BaPbSr<sub>2</sub>Hf<sub>4</sub>O<sub>12</sub> in I4/mmm was studied in PBE, where its volume equals 14.5 Å³/atom.
scheelite-type silver pertechnetate was studied in MACE-MPA-0 (machine-learned potential), where its volume equals 15.1 Å³/atom. In experiments on it, the volume is 13.84 Å³/atom (100 K, diffraction).
pyrite-type palladium diselenide was studied in PET-OMat-S (machine-learned potential), where its volume equals 20.7 Å³/atom. As measured, PdSe2 (Pbca) has a volume of 21.20 Å³/atom (diffraction).
Within PET-OMAD-S (machine-learned potential), Zn<sub>6</sub>Te<sub>2</sub>S<sub>3</sub>Se in Pmm2 is found to have a volume of 22.5 Å³/atom.
Within PBE+D3(BJ), BiSbTe<sub>3</sub> in R3m is found to have a volume of 32.3 Å³/atom.
Mn<sub>3</sub>VAl<sub>2</sub>B<sub>4</sub> in Cm was studied in PBEsol, where its volume equals 9.1 Å³/atom.
Within PBEsol, anhydrous cadmium sulfate in Cmcm is found to have a volume of 12.2 Å³/atom. When CdSO4 (Pmn21) is measured, the volume is 12.12 Å³/atom (diffraction).
Within PBE, ZrTaW<sub>2</sub>Si<sub>8</sub> in C222 is found to have a volume of 14.7 Å³/atom.